Compound; Space group; System; Method; Result; experimental value
tetragonal V5B2Si; No. 140; uniaxial strain ε = +2.4% along [100]; PET-OMat-S (machine-learned potential); cell volume per atom 11 Å^3/atom; unstrained V5B2Si (I4/mcm): volume = 11.38 Å³/atom (diffraction)
RhSn; P63/mmc; on the lattice of PtSn; DFT-PBEsol; theoretical Eg 0.0 eV; -